First-principles data

revTPSS run on GeSi2N4 (space group P2_1/m), (010) face, film 7.4 angstroms in thickness finished: ionization potential = 5.84 eV
DFT-HSE06 run on ZrHfO4, (010) slab, thickness ≈ 7 Å, indexed as {100} in the underlying tetragonal cell finished: ionization potential = 6.86 eV
rev-vdW-DF2 run on Sn2SSe3 (space group Pm), 2D sheet, N = 3 layers (remark: doubtful) finished: ionization potential = 6.25 eV
DFT-PBE run on galena (PbS), (110) face, film 12.5 angstroms in thickness finished: ionization potential = 4.34 eV [expt.: PbS (Fm-3m): ionisation energy = 5 eV (photoemission threshold)]
LAK run on orthorhombic MgSiN2 (space group Pna2_1), (010) face, film 9.7 angstroms in thickness finished: ionization potential = 5.74 eV
PBE0@PBE run on GaS (space group P6_3mc), 2D sheet, N = 3 layers finished: ionization potential = 6.65 eV [expt.: GaS (P63/mmc): ionisation energy = 6.5 eV (ultraviolet photoemission in ultrahigh vacuum)]
DFT (LDA) run on wurtzite CdTe (space group P6_3mc), (10-10) face, film 3.9 angstroms in thickness finished: ionization potential = 5.47 eV [expt.: CdTe (F-43m): ionisation energy = 5.8 eV]
DFT-r2SCAN run on WSSe, neutral S vacancy in a sheet, 36-atom cell (remark: doubtful) finished: ionization potential = 5.82 eV
DFT (LDA) run on Cd5SeTe4 (space group R3m), (010) surface, 6.8 Å film finished: ionization potential = 5.50 eV
DFT (LDA) run on CuPt-ordered In2PAs, (11-20) face, film 6.3 angstroms in thickness finished: ionization potential = 5.22 eV
DFT-PBEsol run on TiCdCl6, Nb substituting for Ti in a sheet, site fraction 1/4 finished: ionization potential = 5.68 eV
DFT-PBEsol run on SnSiO4 (space group Cmmm), (010) surface, 9.7 Å film finished: ionization potential = 7.02 eV
HSE06@PBE run on CsLiTeO4 (space group I-4), (100) surface, 9.1 Å film finished: ionization potential = 8.13 eV
DFT (LDA) run on ScInN2 (space group Pmmn), (010) surface, 6.8 Å film finished: ionization potential = 4.43 eV
HSE06@PBE run on GeSe, sheet finished: ionization potential = 4.38 eV
DFT (LDA) run on CdSiNSb (space group P3m1), (11-20) face, film 9.8 angstroms in thickness finished: ionization potential = 4.96 eV
RPBE run on BiTlTe2 (space group R-3m), (10-10) face, film 5.3 angstroms in thickness finished: ionization potential = 4.50 eV
PBE+U run on geikielite (TiMgO3), (0001) face, film 9.2 angstroms in thickness finished: ionization potential = 5.75 eV
PBE+D3(BJ) run on In2Al4Te3Se3, 2D sheet (remark: doubtful) finished: ionization potential = 5.21 eV
DFT (LDA) run on MoSeTe (space group P-3m1), 2D sheet, N = 2 layers finished: ionization potential = 4.46 eV
DFT-PBEsol run on GaInN2 (space group P3m1), (11-20) face, film 10.1 angstroms in thickness finished: ionization potential = 5.43 eV
rev-vdW-DF2 run on 6R-PbI2, 2D sheet, N = 2 layers finished: ionization potential = 6.41 eV
HSE06@PBE run on GaAlIn2Se2Te2 (space group Pm), 2D sheet, N = 2 layers (remark: doubtful) finished: ionization potential = 6.08 eV
PBEsol+D3 run on Cd2PI (space group P3m1), (11-20) face, film 4.3 angstroms in thickness finished: ionization potential = 5.69 eV
HSE06@PBE run on ZrSrO3 (space group Pnma), (001) face, film 8.6 angstroms in thickness finished: ionization potential = 6.96 eV
PBE0@PBE run on WZ GaAs, (10-10) face, film 14.0 angstroms in thickness finished: ionization potential = 5.60 eV [expt.: GaAs (F-43m): ionisation energy = 5.5 eV (photoemission threshold)]
DFT-PBE run on CaSrSi (space group Pnma), (010) face, film 9.8 angstroms in thickness finished: ionization potential = 2.75 eV
DFT-PBE run on clausthalite (PbSe), (110) face, film 15.4 angstroms in thickness finished: ionization potential = 4.49 eV
DFT-PBE run on ZrSnS4, 2D sheet finished: ionization potential = 6.50 eV
PBEsol+D3(BJ) run on hexagonal-diamond Ge, (11-20) face, 10.0-Å-thick slab passivated with hydrogen finished: ionization potential = 4.36 eV
DFT-PBE run on α-cristobalite SiO2, (001) face, film 5.2 angstroms in thickness finished: ionization potential = 7.65 eV [expt.: SiO2 (amorphous): ionisation energy = 9.4 eV]
RPBE+D3 run on sinoite (Si2N2O), (110) face, film 18.8 angstroms in thickness finished: ionization potential = 6.60 eV